DFT results

formula; symmetry; case; method; cell volume per atom [Å^3/atom]; experimental value
SnMgTe2; R-3m; at 3 GPa; PET-OMAD-S (machine-learned potential); 27; -
tetragonal CrMoO6; P4/mmm, no. 123; external pressure of 5 GPa; MACE-MPA-0 (machine-learned potential); 13; -
trigonal AlBNP; P3m1, no. 156; -; PET-OMat-S (machine-learned potential); 12; -
orthorhombic AsGaInP; Pmc21, no. 26; -; DFT (PBE); 25; -
Ge3Si5; P3m1; -1.5% biaxial strain in the (0001) plane; PET-MAD-S 1.6 (machine-learned potential); 21; -
B20 cobalt monogermanide; P213, no. 198; -; MS2; 12; -
hexagonal Au2In; P63/mmc, no. 194; -; DFT (PBEsol); 19; -
IrCo3; Cmmm; -1.5% biaxial strain in the (001) plane; DFT (PBEsol); 11; -
rhombohedral AsAuNSb; R3m, no. 160; external pressure of 3 GPa; DFT-LDA; 20; -
orthorhombic Nb2S5; Pmm2, no. 25; -; DFT (PBEsol); 22; -
trigonal CuO3Zn2; P3m1, no. 156; -; DFT (PBE); 12; -
tetragonal Hg3SSe2; I-4m2, no. 119; -; r2SCAN meta-GGA; 29; -
trigonal AlLi6Pb5; P3m1, no. 156; -; DFT (PBE); 22; -
trigonal GeO4Sn; P-3m1, no. 164; biaxially strained by +2% in the (0001) plane; rVV10; 13; -
trigonal Al2GaN3; P3m1, no. 156; -; PBE+D3(BJ); 11; -
monoclinic AlAs5Ga7P3; Cm, no. 8; under uniaxial strain of -1.5% in the [001] direction; DFT (PBE); 22; -
orthorhombic indium(III) telluride; Imm2, no. 44; under uniaxial strain of +2% in the [001] direction; PBE+D3(BJ); 36; unstrained In2Te3 (F-43m): volume 35.18 Å³/atom (diffraction)
monoclinic InN7Sc4Y2; Cm, no. 8; -; PET-OMAD-S (machine-learned potential); 12; -
orthorhombic Bi4Cd2GaTa; Pmm2, no. 25; -; rev-vdW-DF2; 37; -
tetragonal CdS4Sc2; I-4, no. 82; -; SevenNet-l3i5 (machine-learned potential); 28; -
rhombohedral AlCu; R-3m, no. 166; -; DFT (PBEsol); 13; AlCu (C2/m): volume 14.03 Å³/atom (diffraction)
trigonal InN2Tl; P3m1, no. 156; biaxially strained by +2% in the (10-10) plane; DFT (PBE); 18; -
Co2Cu; P-3m1; -1.5% biaxial strain in the (0001) plane; PET-OMat-S (machine-learned potential); 11; -
monoclinic Au2Ni5; C2/m, no. 12; biaxially strained by -1% in the (001) plane; EAM (force field); 13; -
tetragonal AlBN2; P-4m2, no. 115; biaxially strained by -2% in the (100) plane; PET-OMAD-S+D3(BJ) (machine-learned potential); 8; -
trigonal HgS2Zn; P3m1, no. 156; biaxially strained by -1% in the (0001) plane; PET-OMat-S (machine-learned potential); 23; -
rhombohedral CHfNV; R3m, no. 160; -; DFT (PBEsol); 10; -
tetragonal Ca3Hg2Sn2Sr; P-4m2, no. 115; -; DFT (PBE); 30; -
zinc-blende AlAs; F-43m; +2% biaxial strain in the (111) plane; DFT (PBE); 24; unstrained AlAs (F-43m): volume 22.67 Å³/atom (diffraction)
orthorhombic BN2Sc; Pmm2, no. 25; -; rev-vdW-DF2; 10; -
trigonal C2Nb2TaW; P3m1, no. 156; biaxially strained by -1% in the (0001) plane; DFT (PBE); 14; -
Co3Cu; P-3m1; +1.5% biaxial strain in the (11-20) plane; DFT (PBEsol); 11; -